Computed values

According to r2SCAN+D3(BJ), triclinic C<sub>5</sub>H<sub>7</sub>N<sub>11</sub>O<sub>6</sub> in P-1 (under 1 GPa pressure) has a volume per atom of 9 Å3/atom. When C5H7N11O6 (P-1) at ambient pressure is measured, the volume is 9.97 Å³/atom (150 K, diffraction).
At the r2SCAN+rVV10 level, tetragonal Ca<sub>2</sub>NiGa<sub>3</sub>Al<sub>4</sub> in P-4m2 shows a volume per atom of 19 Å3/atom.
At the PET-MAD-S 1.6 (machine-learned potential) level, monoclinic TaHfC<sub>2</sub> in C2/m shows a volume per atom of 12 Å3/atom.
At the r2SCAN level, tetragonal Nb<sub>3</sub>Al in P4/mmm shows a volume per atom of 17 Å3/atom.
At the PBEsol level, NaAgMnTe2 in Cm shows a volume per atom of 26 Å3/atom.
At the PET-OMAD-S (machine-learned potential) level, orthorhombic LaTaO<sub>4</sub> in Pbca ((001) in-plane biaxial strain of +2.4%) (remark: doubtful) shows a volume per atom of 14 Å3/atom. When unstrained LaTaO4 (Pbca) is measured, the volume is 13.66 Å³/atom (diffraction).
At the SevenNet-0 (machine-learned potential) level, orthorhombic Sr<sub>4</sub>AuCd<sub>3</sub> in Pmm2 shows a volume per atom of 34 Å3/atom.
According to SCAN+rVV10, cubic Ba<sub>2</sub>TiSnO<sub>6</sub> in Fm-3m has a volume per atom of 13 Å3/atom.
According to r2SCAN, rhombohedral PbZnS<sub>2</sub> in R-3m (under 1.5 GPa pressure) has a volume per atom of 21 Å3/atom.
At the PBEsol level, orthorhombic BiAlO<sub>3</sub> in Pcca shows a volume per atom of 13 Å3/atom.
At the PBEsol level, rhombohedral Sc<sub>2</sub>O<sub>3</sub> in R-3 shows a volume per atom of 12 Å3/atom. In experiments on Sc2O3 (Ia-3), the volume is 11.89 Å³/atom (296 K, diffraction).
At the r2SCAN+rVV10 level, VMo2PtTe8 in P2/m shows a volume per atom of 27 Å3/atom.
According to r2SCAN, cubic MgCoAl<sub>4</sub>O<sub>8</sub> in F-43m has a volume per atom of 9 Å3/atom.
At the LDA level, monoclinic FeCo<sub>2</sub>Ni in P2/m shows a volume per atom of 10 Å3/atom.
According to SCAN+rVV10, MnPdSeS3 in Cm has a volume per atom of 19 Å3/atom.
According to HSE06, orthorhombic Sn<sub>2</sub>Si<sub>4</sub>C<sub>5</sub>Ge in Pmm2 (under 5 GPa pressure) has a volume per atom of 13 Å3/atom.